DFT results

crystal, space group, case, experiment, functional, remark, result
Ti4Al2CN (11-20) surface, P-3m1, film 6.1 angstroms in thickness, -, PET-OMAD-S (machine-learned potential), -, surface energy γ 2.45 J m-2
ordered In0.5GaAl0.5O3, R3, "point defect Hg(In), site fraction 1/4", -, MACE-MPA-0 (machine-learned potential), -, ΔE_sub 4.05 eV
ScInAl4N6, Cm, -, -, PBE, -, formation energy from the elements -1.18 eV per atom
ordered Hf0.5Ti0.5N (001) surface, Pmmn, film 15.8 angstroms in thickness, -, r2SCAN+D3(BJ)-ATM, -, work function 3.87 eV
FeCo3 (001) surface, P2/m, film 8.1 angstroms in thickness, -, PBE, -, net magnetic moment μ 1.88 μB/atom
V6OsGe, Pm-3, "point defect Ga(Ge), site fraction 1/4", -, PET-OMAD-S (machine-learned potential), -, ΔE_sub 0.62 eV
TiO2(B), -, "(110)-oriented surface, film 7.2 angstroms in thickness", TiO2 (P42/mnm): ionisation energy = 8 eV ((110) face), PBE, -, VBM depth below vacuum 7.31 eV
Ti, P6/mmm, "Ta substituting for Ti (11-fold site), 1 in 36", -, r2SCAN, -, density of states within about 0.4 eV of the Fermi energy 1.007 states/eV per atom
FeB-type HfSi, Pnma, "(100) surface, 10.3 Å film", -, PBE, -, nearest-neighbor distance averaged over all atoms 2.562 Å; height difference between the highest and lowest nuclei in the film 8.694 Å; minimum distance between any two atoms 2.442 Å
CsRbO6Cl2, R3m, -, -, LDA, -, hole conductivity effective mass (directional harmonic mean) 4.139 mₑ
Ni2P, P-62m, -, volume = 11.17 Å³/atom (diffraction), PET-OMat-S (machine-learned potential), -, mean atomic volume 11.1 Å^3/atom
YAgTe2 (100) surface, P-42_1m, film 13.8 angstroms in thickness, -, PBEsol, -, E_vac − E_CBM 4.51 eV
ordered Mg0.5Hg0.5S, R3m, "point defect Mg(Hg)[0], 28 atoms/cell", -, r2SCAN, -, calculated largest eigenvalue gap in the neighborhood of the Fermi level 1.341 eV; calculated HOMO-LUMO energy gap ΔEHL 1.341 eV
MgCd2SeTe2, P3m1, "(11-20) surface, 4.5 Å film", -, LDA, doubtful: it includes the strain energy of another functional's geometry, surface energy γ 0.33 J m-2
LiNbO3, C2/m, -, "LiNbO3 (trigonal 3m, R3c): density = 4.64 g/cm³ (single crystal)", PBEsol, -, a-axis length 5.022 Å; lattice parameter b 9.614 Å; c-axis lattice parameter 5.037 Å; mass per unit volume 4.128 g cm⁻³; nearest-neighbor distance averaged over all atoms 1.969 Å; conventional unit cell angle β 102.0 degrees
B20 NiSi, -, -, -, r2SCAN, -, density of states within about 0.2 eV of the Fermi energy 0.312 states/eV per atom
WCrB8, C2/m, "point defect C(B) (site 2 of 4), with 4.17% carbon", -, PBE, -, density of states within about 0.4 eV of the Fermi energy 0.139 states/eV per atom
Ga6Se3Te2S, -, "point defect Va(Se)[0] (site 2 of 2) in a sheet, 36 atoms/cell", -, PBE+D3(BJ), doubtful, E_vac − E_CBM 4.65 eV
YTaO4 (100) surface, I-4m2, film 8.0 angstroms in thickness, -, SCAN, doubtful: it includes the strain energy of another functional's geometry, surface energy γ 0.73 J m-2
GaAlN2, R-3m, "C substituting for N, 12.5% C", -, PBE, -, a-axis length 2.970 Å; c-axis lattice parameter 14.54 Å; average nearest-neighbor distance at the 6-coordinate dopant site 2.097 Å; relative variation of the volume per atom 1.847 %
diamond (C), -, "(111)-oriented surface, slab thickness 10.3 Å, H-passivated", -, MS2, -, VBM depth below vacuum 3.84 eV
HfZr7C5N3, Cm, -, -, PBE, doubtful: it includes the strain energy of another functional's geometry, energy relative to the composition-weighted average of HfZr7N8 and HfZr7C8 in their C2/m forms -49.53 meV atom⁻¹
Pt3Au2Ag (010) surface, Amm2, film 8.3 angstroms in thickness, -, BLYP, -, work function 4.61 eV
Sn4Si4C5Ge3, Pm, "B substituting for C (next to 2 Si and 2 Sn), 1 in 10", -, LDA, -, density of states within about 0.4 eV of the Fermi energy 0.101 states/eV per atom
zinc-blende SiGe, F-43m, "(110) surface, 4.0 Å film, hydrogen-capped", "Si0.5Ge0.5 (alloy, amorphous): optical gap = 1.43 eV (film, hydrogenated a-Si,Ge:H, about 50 at.% Ge, magnetron sputtered, Tauc plot)", PBEsol, -, calculated band gap 2.08 eV
CdZnTe2, P3m1, "neutral Cu interstitial, 36-atom cell, from the pure elements", -, PBEsol, doubtful, formation energy E_f 1.73 eV
Zn6P3BrCl2, P31m, -, -, PET-OMat-S+D3(BJ) (machine-learned potential), -, formation energy from the elements -0.46 eV per atom
Nb2TaCN2, Amm2, -, -, r2SCAN, -, a-axis length 2.867 Å; lattice parameter b 2.987 Å; c-axis lattice parameter 15.48 Å; mass per unit volume 10.19 g cm⁻³; nearest-neighbor distance averaged over all atoms 2.233 Å; mean nearest-neighbour (NN) distance of tantalum for a coordination number of 6 2.244 Å
Al2O3 (11-20) surface, R3m, film 4.5 angstroms in thickness, "bulk Al2O3 (corundum, R-3c): band gap = 9.1 eV (300 K, normal-incidence specular reflectance)", SCAN, -, calculated band gap 3.53 eV
β-MnO2, P42/mnm, "neutral O interstitial, 24-atom cell", -, LDA, -, density of states within about 0.4 eV of the Fermi energy 0.342 states/eV per atom; net magnetic moment of the simulation cell (spin only) 0.007 μ_B; largest single-site spin moment (m_max) 2.522 μ_B
VTa2NbC4, Pmm2, "point defect Va(V)[0], 32-atom cell, μi = μi(pure element)", -, LDA, doubtful: it includes the strain energy of another functional's geometry, formation energy E_f 4.45 eV
GeBi2Te4, R3m, "2D sheet, thickness of 2 layers", bulk GeBi2Te4 (R-3m): band gap = 0.2 eV (0 K), r2SCAN, doubtful: so small a gap may close between the k-points, calculated band gap 0.02 eV